Calculated properties

Crystal & Space group & System & Functional & Remark & Atomic volume [Å³ per atom] & experiment \\
\hline
ordered Cd$_{0.25}$Hg$_{0.25}$Zn$_{0.5}$Te$_{0.75}$Se$_{0.25}$ & Cm & - & PBE0 & - & 30.4 & - \\
ordered Sc$_{0.25}$In$_{0.5}$Al$_{0.25}$N & R3m & - & rev-vdW-DF2 & - & 11.3 & - \\
CdIn$_2$PbCl$_6$ & R3 & - & r2SCAN meta-GGA & - & 30.8 & - \\
ScBC & P6$_3$/mmc & - & r2SCAN meta-GGA & - & 8.9 & - \\
TiSnPtSe$_6$ & P312 & - & optB88-vdW & - & 25.0 & - \\
beta-cristobalite-type germanium oxide & I$\bar{4}$2d & (001) biaxial strain, ε = +3% & WC & - & 16.6 & unstrained GeO2 (P42/mnm): volume 9.21 Å³/atom (diffraction) \\
La$_3$AuAl$_3$Si$_2$ & P$\bar{6}$2m & - & PET-OMat-S (machine-learned potential) & - & 22.7 & - \\
Ti$_2$AlAg & P4/mmm & - & r2SCAN meta-GGA & - & 16.4 & - \\
C49 hafnium digermanide & - & (001) biaxial strain, ε = +0.75% & DFT (PBEsol) & - & 17.6 & unstrained HfGe2 (Cmcm): volume 18.03 Å³/atom (diffraction) \\
tetradymite-type Bi$_2$Te$_2$Se & - & - & rVV10 & - & 34.0 & - \\
InGeTe$_2$ & R$\bar{3}$m & (0001) biaxial strain, ε = -1.5% & BEEF-vdW & - & 29.7 & - \\
Ba$_2$PtH$_4$ & I4/mmm & - & BEEF-vdW & - & 18.2 & - \\
AgAlSO$_5$ & C2/c & - & DFT (PBEsol) & - & 11.1 & - \\
Ca2V2O7 & P-1 & -1.5% uniaxial strain along [010] & r2SCAN meta-GGA & - & 13.0 & - \\
CuAu-type In$_{0.5}$Ga$_{0.5}$P & - & ε_[001] = +1%, uniaxial & MACE-MPA-0 (machine-learned potential) & - & 23.8 & - \\
MgCuAl & I4mm & - & PET-MAD-S 1.6 (machine-learned potential) & - & 15.6 & - \\
NbCoMo4 & Cmm2 & - & r2SCAN meta-GGA & - & 15.1 & - \\
tetragonal barium molybdate(VI) & - & (001) biaxial strain, ε = +1.5% & PET-OMat-S (machine-learned potential) & - & 17.7 & unstrained BaMoO4 (I41/a): volume 16.67 Å³/atom (298 K, diffraction) \\
Zr$_4$CdGa & I422 & ε_[110] = +2%, uniaxial & DFT (PBEsol) & - & 20.8 & - \\
K$_2$YO$_6$I & Fm$\bar{3}$m & (001) biaxial strain, ε = +2% & DFT-LDA & - & 14.3 & - \\
LaYS$_2$ & P4/mmm & - & HISS & - & 23.1 & - \\
niobium(II) sulfide & P$\bar{6}$m2 & (10$\bar{1}$0) biaxial strain, ε = -2% & r2SCAN+rVV10 & - & 15.2 & unstrained NbS (P-6m2): volume 15.55 Å³/atom (diffraction) \\
W$_2$Ag & Fmmm & - & r2SCAN-L & - & 16.6 & - \\
VGa$_2$F$_4$ & I4/mmm & - & DFT (PBEsol) & doubtful & 16.9 & - \\
Cd2MnTe3 & P63mc & - & MACE-MPA-0 (machine-learned potential) & not the ground state & 35.7 & - \\
ordered Ga$_{0.5}$Al$_{0.5}$N & R3m & at 2 GPa & HSE06 hybrid DFT & - & 10.8 & - \\
Ag$_2$ZrCl$_6$ & R$\bar{3}$ & - & PET-MAD-S 1.6 (machine-learned potential) & - & 25.5 & - \\
Co$_4$Hf$_3$V & Im$\bar{3}$m & - & HSE06 hybrid DFT & - & 15.5 & - \\
Ta$_2$MoSi$_6$ & C222 & - & DFT-LDA & - & 13.7 & - \\
Be$_2$CdZn$_2$S$_5$ & R3m & at 16 GPa & mBEEF & - & 15.9 & - \\
K$_4$InI$_4$Br & Cm & - & PET-MAD-S 1.6+D3(BJ) (machine-learned potential) & - & 41.0 & - \\
InAl$_7$N$_5$AsP$_2$ & Pm & ε_[010] = +2%, uniaxial & DFT (PBEsol) & - & 14.6 & - \\